crystal & symmetry & system & functional & remark & result & observed \\
\hline
AlTlMg$_{2}$Br$_{8}$ & #65 & - & PBE+D4 & doubtful: it includes the strain energy of another functional's geometry & ΔH$_{f}$ -1.31 eV per atom & - \\
ordered InP$_{0.875}$As$_{0.125}$ & #8 & - & GFN1-xTB (tight binding) & - & average volume per atom 26.8 A^3/atom & - \\
MoTa$_{6}$ & #12 & - & DFT (PBE) & - & DOS within ~0.2 eV of E$_{F}$ 1.081 states/eV per atom & - \\
HfS3 & - & sheet, +1.6% biaxial strain in its plane & HSE06 hybrid DFT & - & calculated lowest direct bandgap 2.069 eV & - \\
ordered Ga$_{0.25}$Al$_{0.75}$Sb & #160 & (0001) plane strained biaxially by +1.5%, remaining dimensions unchanged & DFT (PBE) & - & elastic strain energy 4.852 meV per atom; avg. in-plane stress (+ = tension) 1.686 GPa & - \\
Li$_{2}$N$_{2}$S$_{3}$O$_{3}$ & #5 & -1% [100] uniaxial strain & PBE+D3 & - & average volume per atom 13.7 A^3/atom & - \\
Ba3Sn2TiO9 & P4/mmm & -0.8% biaxial strain in the (100) plane & rigid-ion Morse (force field) & - & elastic strain energy 1.534 meV per atom; avg. in-plane stress (+ = tension) -2.287 GPa & - \\
K3TaO8 & I-42m & +1.6% biaxial strain in the (001) plane, other dimensions held & r2SCAN meta-GGA & - & average nearest-neighbor distance ⟨d$_{NN}$⟩ 1.856 Å; shortest Ta–X distance (X in the first shell) 2.011 Å; first-shell Ta bond distance (max.) 2.064 Å & - \\
Y2CoIn8 & P4/mmm & - & DFT (PBEsol) & - & average volume per atom 22.6 A^3/atom & - \\
Rh$_{2}$P & #225 & - & DFT (PBE) & - & min. optical phonon freq. at Γ (imag. as negative) 239.9 cm⁻¹ & - \\
ordered In$_{0.5}$Ga$_{0.5}$N & #8 & - & PET-OMat-S (machine-learned potential) & - & average volume per atom 13.8 A^3/atom & - \\
Cu3Au-type AuAg$_{3}$ & - & - & DFT (PBEsol) & - & DOS within ~0.2 eV of E$_{F}$ 0.276 states/eV per atom & - \\
AlB3N2P2 & Pmm2 & - & r2SCAN+D3(BJ) & - & calculated lowest direct bandgap 1.434 eV & - \\
SnO2 & P42/nmc & - & DFT (PBE) & without LO-TO splitting & highest phonon wavenumber at q = 0 (without LO–TO splitting) 663 cm⁻¹ & SnO2 (rutile, P42/mnm): highest zone-centre phonon = 779.5 cm⁻¹ (powder, 80 K, Raman spectroscopy) \\
NbTe$_{2}$ & - & sheet & PET-OMAD-S (machine-learned potential) & - & min. optical phonon freq. at Γ (imag. as negative) 95.26 cm⁻¹ & - \\
alpha-SnO & #129 & (001) in-plane biaxial strain of -1.2% & DFT-LDA & - & DOS within ~0.2 eV of E$_{F}$ 0.056 states/eV per atom & - \\